DFT results

With PBE+U, we obtain for FeMnSbO₆ (space group P4₂nm, No. 102) a total magnetic moment per atom of 0.9 Bohr magnetons per atom.

Calculations on a two-dimensional structure of CoVS₂Br₂ with DFT (PBE) yield a total magnetic moment per atom of 0.3 Bohr magnetons per atom.

Calculations on Fe4Se3Te (space group Pmm2) (+2% biaxial strain in the (001) plane) with DFT (PBEsol) yield a total magnetic moment per atom of 0.9 Bohr magnetons per atom.

Calculations on NiAs-type CrSe with DFT (PBEsol) (remark: not the ground state) yield a total magnetic moment per atom of 1.9 Bohr magnetons per atom.

With DFT-LDA, we obtain for GaNi2Cu (space group Fm-3m) (on the lattice of TiNi2Cu) a total magnetic moment per atom of 0.0 Bohr magnetons per atom.

With PBE+U, we obtain for Rb₃Mn₂O₂F₇ (space group C2/c, No. 15) a total magnetic moment per atom of 0.4 Bohr magnetons per atom.

With DFT (PBEsol), we obtain for ordered Fe₃Ge₀.₅Si₀.₅ (space group P4/mmm, No. 123) a total magnetic moment per atom of 1.5 Bohr magnetons per atom.

Calculations on cubic CrN with DFT (PBEsol) (remark: not the ground state; doubtful) yield a total magnetic moment per atom of 0.9 Bohr magnetons per atom.

With r2SCAN meta-GGA, we obtain for Pt₃Fe (space group Pm-3m, No. 221) (same cell size and shape as Co₃Fe) a total magnetic moment per atom of 1.0 Bohr magnetons per atom. Experimentally, unstrained Fe0.25Pt0.75 (alloy, Fm-3m) has a saturation moment per atom of 0.94 μB (4.2 K, magnetization).

With BLYP, we obtain for cubic SrMnO₃ (remark: not the ground state) a total magnetic moment per atom of 0.6 Bohr magnetons per atom.

Calculations on FeCo₃Cu₃O₈ (space group R-3m, No. 166) with r2SCAN meta-GGA yield a total magnetic moment per atom of 0.7 Bohr magnetons per atom.

With DFT (PBE), we obtain for CoAg (space group P-3m1, No. 164) a total magnetic moment per atom of 0.8 Bohr magnetons per atom.

Calculations on FeBC (space group P6₃mc, No. 186) with DFT (PBE) yield a total magnetic moment per atom of 0.9 Bohr magnetons per atom.

With r2SCAN meta-GGA, we obtain for CaMnSi (space group P4/nmm, No. 129) (under uniaxial strain of +1.5% in the [001] direction, other dimensions fixed) a total magnetic moment per atom of 0.8 Bohr magnetons per atom.

Calculations on CoCu3AgCd3 (space group P4mm) with DFT (PBE) (remark: not the ground state) yield a total magnetic moment per atom of 0.2 Bohr magnetons per atom.

With RPBE, we obtain for Mn2AuZn (space group P4/mmm) (remark: not the ground state) a total magnetic moment per atom of 1.9 Bohr magnetons per atom.

Calculations on MnNb₂O₆ (space group P4₂/mnm, No. 136) (ε_[110] = -1.6%, uniaxial) with DFT (PBEsol) yield a total magnetic moment per atom of 0.6 Bohr magnetons per atom.

With PBE+U, we obtain for Na₂FeS₂O₈ (space group C2/c, No. 15) a total magnetic moment per atom of 0.0 Bohr magnetons per atom.

Calculations on spinel Co₂SiO₄ with BLYP yield a total magnetic moment per atom of 0.9 Bohr magnetons per atom.

Calculations on Fe₂Ni (space group P-3m1, No. 164) (ε_biax = +1.5% in the (10-10) plane) with DFT (PBEsol) yield a total magnetic moment per atom of 1.9 Bohr magnetons per atom.

Calculations on TiCrN₂ (space group P3m1, No. 156) with DFT (PBE) yield a total magnetic moment per atom of 0.6 Bohr magnetons per atom.

With DFT (PBE), we obtain for Co3Ag3Sn2 (space group Pmm2) a total magnetic moment per atom of 0.6 Bohr magnetons per atom.

With DFT (PBE), we obtain for L12 Fe₃Pt (space group Pm-3m, No. 221) (+2% (001) biaxial strain, out-of-plane dimension fixed) a total magnetic moment per atom of 2.1 Bohr magnetons per atom. Experiment gives unstrained Fe3Pt (Cu3Au (L1_2) type, ordered, Pm-3m) a saturation moment per atom of 2.2 μB (extrapolated to 0 K, magnetization).

Calculations on Fe₂CoAg (space group Pmmm, No. 47) with DFT (PBEsol) yield a total magnetic moment per atom of 1.7 Bohr magnetons per atom.

With DFT-LDA, we obtain for MnFe₂ (space group P-3m1, No. 164) (ε_biax = +0.75% in the (0001) plane) a total magnetic moment per atom of 1.6 Bohr magnetons per atom.

With DFT (PBEsol), we obtain for Ni (space group Fm-3m) a total magnetic moment per atom of 0.6 Bohr magnetons per atom. Measurements on it find a saturation moment per atom of 0.6 μB (bulk).

Calculations on perovskite KCoF₃ (space group Pm-3m, No. 221) with r2SCAN meta-GGA yield a total magnetic moment per atom of 0.0 Bohr magnetons per atom.

With DFT (PBE), we obtain for MoVS₄ (space group P-6m2, No. 187) a total magnetic moment per atom of 0.1 Bohr magnetons per atom.

Calculations on TiNbCo₄ (space group Pmma, No. 51) (ε_biax = +1.6% in the (010) plane) with DFT (PBE) yield a total magnetic moment per atom of 0.2 Bohr magnetons per atom.

Calculations on Cr₄OS₃I₄ (space group Pmm2, No. 25) with rev-vdW-DF2 yield a total magnetic moment per atom of 1.0 Bohr magnetons per atom.

Calculations on PbVO2S (space group P4/mmm) (at 3 GPa) with BLYP yield a total magnetic moment per atom of 0.2 Bohr magnetons per atom.

With PBE+U, we obtain for Cu₄VO₄ (space group P-1, No. 2) a total magnetic moment per atom of 0.1 Bohr magnetons per atom.